Calculated properties

DFT-PBEsol predicts that orthorhombic HfPdSi (010) in Pnma (9.7 Å thick film) (remark: doubtful: it includes the strain energy of another functional's geometry) has a surface energy per unit area of 2.53 J m⁻².

PBE+D3(BJ) predicts that orthorhombic Cs2SiAs2 in Ibam (remark: doubtful: it includes the strain energy of another functional's geometry) has a heat of formation of -0.44 eV/atom.

DFT-PBEsol predicts that Ni substituting for B in K3B2Ta3O12 in P-62m (1 in 4) has a lattice parameter a of 8.899 Å, a lattice constant c of 3.911 Å, an average distance from the impurity site to the 3 nearest atoms of 1.730 Å and a volumetric strain based on volume per atom of 2.267 %.

DFT-r2SCAN predicts that orthorhombic HfSnO4 in Pnc2 has an atomic volume of 12.0 Å³/atom.

rSCAN predicts that orthorhombic La2HfTiO7 in Imma has a calculated band gap of 3.63 eV.

RPBE gives a neutral C vacancy (V_C) (next to 2 Hf and 4 Ta) in cubic HfTa3C4 in Pm-3m (supercell of 32 atoms) a DOS near EF (about ±0.4 eV) of 0.308 states/eV per atom.

DFT-PBE predicts that tetragonal HfCoNiSi2 (100) in I-4m2 (3.7 Å thick film) has a DOS near EF (about ±0.2 eV) of 0.573 states/eV per atom.

DFT-PBE gives the (110) surface of TaTiRu2 in P4/mmm (8.8 Å film) a DOS near EF (about ±0.2 eV) of 0.762 states/eV per atom.

MACE-MPA-0+D3(BJ) (machine-learned potential) gives ScSi2NbO8 in I-4m2 an atomic volume of 10.7 Å³/atom.

rev-vdW-DF2 predicts that a free-standing 2D crystal of orthorhombic ordered Sn0.5Ge0.5Se in Pmc2_1 (3-layer slab) has a calculated band gap of 0.47 eV.

DFT-PBE predicts that orthorhombic TiNiSi in Pnma has an atomic volume of 13.2 Å³/atom. Measurements on it find a volume of 13.19 Å³/atom (diffraction).

DFT-PBEsol gives trigonal RuCoNi (11-20) in P3m1 (6.5 Å thick film) a magnetization M of 0.78 μB/atom.

DFT-PBEsol gives hexagonal Cs6YSc2As3Se3 in P-62m a ρ_calc of 3.975 g/cm³, a mean NN distance of 3.046 Å, a lattice parameter a of 7.947 Å, a lattice constant c of 10.98 Å, an average distance d_avg from Y to the 3 nearest atoms of 2.758 Å and an average distance d_avg from Sc to the 3 nearest atoms of 2.596 Å.

DFT-r2SCAN predicts that the (100) surface of Zr3Si2 in P4/mbm (7.1 Å film) has a vacuum work function of 3.56 eV.

DFT (LDA) gives rhombohedral ordered Zr0.5Ti0.5N (11-20) in R-3m (7.7 Å thick film) a surface energy per unit area of 3.10 J m⁻².

DFT (LDA) gives a substitutional Ni impurity at the Co site (Ni_Co) (12-fold site) in orthorhombic VWCo2Si2 in Pmc2_1 (doped with 25% nickel) a DOS near EF (about ±0.4 eV) of 0.734 states/eV per atom.

PBE+D3(BJ) predicts that Bi4Se5Te in C2/m has an average distance d_avg from Se to the 3 nearest atoms of 2.917 Å.

DFT-PBEsol predicts that triclinic Ni4P2SbAsS4 in P1 has a calculated band gap of 0.00 eV.

DFT-PBEsol predicts that beta-Sn has a DOS near EF (about ±0.2 eV) of 0.471 states/eV per atom and a mean magnitude of the group velocity on the Fermi surface of 12.90 10⁵ m/s.

DFT-PBEsol predicts that a neutral Sb vacancy (V_Sb) (next to 4 Ga) in trigonal Ga2AlSb3 in P3m1 (supercell of 24 atoms) has a calculated highest occupied to lowest unoccupied eigenvalue gap of 0.000 eV.

DFT-PBE predicts that the (010) surface of YbBiSb in Amm2 (9.1 Å film) has a mean NN distance of 3.133 Å, a z_max − z_min of the slab's atomic positions of 7.302 Å and a shortest nearest-neighbor distance of 3.025 Å.

DFT-PBEsol gives orthorhombic FeCoB2 in Pmc2_1 a DOS near EF (about ±0.2 eV) of 0.570 states/eV per atom, a spin polarization ratio near the Fermi energy of -65.57 % and a maximum local spin moment of 0.999 μ_B.

DFT-HSE06 predicts that zinc-blende BP (110) in F-43m (19.2 Å thick film) has an EA of 4.81 eV.

MACE-MPA-0 (machine-learned potential) gives a neutral He interstitial (He_i) in monoclinic MoTe2 (24-atom simulation cell, with respect to the elemental phases) (remark: doubtful: it includes the strain energy of another functional's geometry) a defect formation energy of 0.42 eV.